Computed values

* Bi2SrO6 (P-31m), under 3 GPa pressure: PBEsol atomic volume 15 Å3/atom [experiment: Bi2SrO6 (P-31m) at ambient pressure: volume = 15.77 Å³/atom (diffraction)]